Simulation summary

Q: What does r2SCAN+rVV10 give for CrK$_{4}$Se$_{2}$Cl$_{3}$ (space group P3m1)?
A: The ΔH$_{f}$ is -1.78 eV/atom.

Task: estimate the r2SCAN+U result for V$_{2}$MnCs$_{2}$O$_{6}$Br$_{2}$ (space group Cmm2).
Answer: ΔH$_{f}$ -2.23 eV/atom

Q: What does r2SCAN+U give for FeF$_{3}$ (space group Pm$\bar{3}$m)?
A: The ΔH$_{f}$ is -2.63 eV/atom.
Measurements on FeF3 (trigonal, R-3c) find a formation enthalpy of -2.7 eV/atom.

Task: estimate the r²SCAN result for PtBS$_{3}$ (space group P$\bar{3}$1m).
Answer: ΔH$_{f}$ -0.44 eV/atom

Task: estimate the PBE+U result for CrFe$_{4}$LiO$_{8}$ (space group C2/m).
Answer: ΔH$_{f}$ -1.87 eV/atom

Q: What does r2SCANh give for La$_{3}$ONSe$_{2}$ (space group C2/m)?
A: The ΔH$_{f}$ is -2.63 eV/atom.

Q: What does HSE give for Sr2TiReO6 (space group P4/mmm)?
A: The ΔH$_{f}$ is -2.73 eV/atom.

Task: estimate the rev-vdW-DF2 result for GeSiH$_{2}$F$_{6}$ (space group R3m).
Answer: ΔH$_{f}$ -2.12 eV/atom

Q: What does r²SCAN give for MnLi$_{3}$Sb$_{2}$ (space group P4$_{2}$/nmc)?
A: The ΔH$_{f}$ is -0.53 eV/atom.

Q: What does r2SCAN+rVV10 give for Rb$_{6}$C$_{36}$ClF$_{5}$ (space group Pm) (NSP calculation)?
A: The ΔH$_{f}$ is -0.68 eV/atom.

Q: What does r2SCAN+U give for Mn$_{2}$La$_{3}$As$_{2}$F$_{7}$ (space group C2/m)?
A: The ΔH$_{f}$ is -3.20 eV/atom.

Q: What does r2SCAN+rVV10 give for YScH2Br4 (space group Pm)?
A: The ΔH$_{f}$ is -1.63 eV/atom.

Q: What does r²SCAN give for YRbS$_{2}$ (space group R$\bar{3}$m)?
A: The ΔH$_{f}$ is -2.16 eV/atom.

Q: What does r2SCAN+rVV10 give for Ag$_{3}$SrRa$_{2}$Sb$_{3}$ (space group P6$_{3}$22)?
A: The ΔH$_{f}$ is -0.83 eV/atom.

Task: estimate the r²SCAN result for Mn$_{2}$LiGeN (space group P4/mmm).
Answer: ΔH$_{f}$ -0.48 eV/atom

Task: estimate the GGA-PBE result for Zr3Cu4Ge2 (space group P-62m).
Answer: ΔH$_{f}$ -0.50 eV/atom

Task: estimate the r2SCAN+rVV10 result for Sc$_{2}$BaF$_{8}$ (space group Cmmm).
Answer: ΔH$_{f}$ -4.23 eV/atom

Task: estimate the rev-vdW-DF2 result for BiI3-type DyI$_{3}$.
Answer: ΔH$_{f}$ -1.41 eV/atom
Experiment gives it a formation enthalpy of -144.5 kcal/mol (298 K).

Q: What does r²SCAN give for AlCoNi$_{2}$Se$_{4}$ (space group P1)?
A: The ΔH$_{f}$ is -0.47 eV/atom.

Task: estimate the GGA-PBE result for Si$_{2}$H$_{3}$ (space group Cmce).
Answer: ΔH$_{f}$ 0.01 eV/atom

Task: estimate the r²SCAN result for Bi$_{2}$CoHf$_{6}$ (space group P$\bar{6}$2m).
Answer: ΔH$_{f}$ -0.27 eV/atom

Q: What does GGA-PBE give for InCuS$_{2}$ (space group Pna2$_{1}$)?
A: The ΔH$_{f}$ is -0.49 eV/atom.
In the lab, InCuS2 (I-42d) shows a formation enthalpy of -221.7 kJ/mol.

Task: estimate the r2SCAN+rVV10 result for Au$_{2}$Hg$_{3}$S$_{4}$ (space group I$\bar{4}$2m).
Answer: ΔH$_{f}$ -0.09 eV/atom

Q: What does r²SCAN give for Cu$_{2}$SrNaF$_{7}$ (space group C2/c)?
A: The ΔH$_{f}$ is -2.69 eV/atom.

Task: estimate the GGA-PBE result for Ru$_{2}$Ni$_{2}$BaB$_{4}$ (space group P$\bar{4}$).
Answer: ΔH$_{f}$ -0.24 eV/atom

Task: estimate the HSE result for PdNa$_{2}$H$_{3}$ (space group Immm) (NSP calculation).
Answer: ΔH$_{f}$ -0.30 eV/atom

Q: What does r²SCAN give for Fe$_{2}$YGeSi (space group I4mm)?
A: The ΔH$_{f}$ is -0.53 eV/atom.

Q: What does r²SCAN give for Cs2PdAs2 (space group Cmcm)?
A: The ΔH$_{f}$ is -0.65 eV/atom.

Task: estimate the r2SCAN+U result for V$_{2}$LiO$_{5}$ (space group P1).
Answer: ΔH$_{f}$ -2.44 eV/atom

Q: What does r2SCAN+rVV10 give for Sn$_{2}$Ti$_{5}$S$_{12}$ (space group C2/m)?
A: The ΔH$_{f}$ is -1.28 eV/atom.

Task: estimate the optB88-vdW result for Ca$_{2}$SrBr$_{6}$ (space group P$\bar{3}$1m).
Answer: ΔH$_{f}$ -2.17 eV/atom

Task: estimate the r2SCAN+rVV10 result for Sn$_{5}$Sb$_{2}$Te$_{6}$Se$_{2}$ (space group P$\bar{3}$m1).
Answer: ΔH$_{f}$ -0.27 eV/atom